Computed values

r2SCAN gives Ru3ZrC (Pm-3m) a calculated E_gap of 0.00 eV. DD-r2SCANH with spin-orbit coupling predicts that Cs2CdGeTe4 (C2) has a calculated E_gap of 2.15 eV. HSE06 gives TaAgRb2Se4 (Fddd) a calculated E_gap of 2.95 eV. r2SCAN predicts that Rb2KAg9Au6 (Cmmm) has a calculated E_gap of 0.00 eV. HSE06 gives Cu6Sn4Si6P12S (I-43m) a calculated E_gap of 1.21 eV. HSE06 gives Ga6As4O15 (P-1) a calculated E_gap of 4.90 eV. HSE06 gives SiC (silicon carbide) (Pbca) a calculated E_gap of 3.55 eV. Experiment gives SiC (hexagonal, P63mc) a band gap of 3.0 eV (293 K). r2SCAN+rVV10 predicts that Al4SbAs3 (P-43m) has a calculated E_gap of 1.06 eV. HSE06 predicts that MgAs2P2 (P4_12_12) has a calculated E_gap of 1.92 eV. HSE06 gives SnGa2Tc (Cmce) a calculated E_gap of 0.00 eV. HSE06 gives Sn10Au3Ag3P12 (R3m) a calculated E_gap of 0.92 eV. HSE06 predicts that AgZn2AlSe4 (I-42m) has a calculated E_gap of 2.21 eV. HSE06 gives Tl2PdSe2 (Pbam) a calculated E_gap of 0.33 eV. HSE06 gives WO3 (tungsten(VI) oxide) (P6) a calculated E_gap of 3.74 eV. Experiment gives WO3 (P21/c) a band gap of 2.75 eV (crystalline). HSE06 gives Mg2SeS (P-4m2) a calculated E_gap of 3.86 eV. HSE06 gives OsK3N3 (P6_3/m) a calculated E_gap of 3.73 eV. HSE06 gives rock-salt magnesium oxide a calculated E_gap of 6.56 eV. As measured, MgO (Fm-3m) has a band gap of 7.77 eV. HSE06 predicts that Ga5Al7O17 (Cm) has a calculated E_gap of 3.99 eV. HSE06 gives loellingite iron diarsenide a calculated E_gap of 1.31 eV. When it is measured, the band gap is 0.2 eV (marcasite, single crystal, electrical resistivity). r2SCAN gives Zn2CoMn (Immm) a calculated E_gap of 0.00 eV. HSE06 predicts that Li2MgSi (F-43m) has a calculated E_gap of 0.45 eV. r2SCAN gives Zn3Hg3Cs4Si2Se12 (C2/c) a calculated E_gap of 1.74 eV. DD-RSH-CAM predicts that Al4BeS7 (C2/m) has a calculated E_gap of 1.89 eV. HSE06 predicts that ordered Hf0.5Zr0.5O2 (I-4m2) has a calculated E_gap of 5.60 eV.